compound	symmetry	case	functional	result	experiment
Au3 In1 Sb2	Cmcm	-	PBEsol	R at 589 nm 78.11 %; 589 nm refractive index 1.764; absorption index k at 589 nm 4.958; absorption index k at 193 nm 1.852	-
dhcp Co	P63/mmc	-	PBEsol	D_calc 9.446 g/cm³; mean nearest-neighbour distance 2.440 Å; lattice parameter a 2.454 Å; c-axis length 7.948 Å; mean bond length between the Co site and its 12 nearest neighbours 2.447 Å	Co (α, hcp, P63/mmc): density = 8.9 g/cm³ (293 K)
Cl1 Cs1 F1	I4/mmm	-	BEEF-vdW	m_e* 2.79 mₑ	-
KNiSO4	C2/m	-	PBE+U	magnetization M 0.0 μB per atom	-
C1 Si1 Zr2	P63/mmc	biaxially strained by +0.5% in the (0001) plane	r2SCAN-L	average DOS within approximately ±0.2 eV of the Fermi level 0.397 states/eV per atom	-
As1 S1	C2/c	-	rev-vdW-DF2	calculated direct band gap 1.477 eV	-
Au2 Co1 Ge1 S4	Pmn21	non-spin-polarized	r2SCAN	V/N 20 A^3/atom	-
C2Cl4N3P	Cmcm	-0.75% biaxial strain in the (010) plane	r2SCAN+D4	calculated direct band gap 3.993 eV	-
rocksalt SnSe	Fm-3m	biaxially strained by +2.25% in the (111) plane	CHGNet 0.3.0 (machine-learned potential)	V/N 28 A^3/atom	unstrained SnSe (Fm-3m): volume = 27.27 Å³/atom (diffraction)
PdNi5	C2/m	no spin	PBEsol	lattice parameter a 10.67 Å; length of lattice vector b 2.546 Å; c-axis length 5.048 Å; D_calc 9.967 g/cm³; mean nearest-neighbour distance 2.444 Å	-
Au2Al2C3	R3m	at 1.5 GPa	r2SCAN+D4	average DOS within approximately ±0.2 eV of the Fermi level 0.387 states/eV per atom	-
Co3 Fe1 Pt1	P21/m	at 4 GPa	PET-OMat-S (machine-learned potential)	V/N 12 A^3/atom	-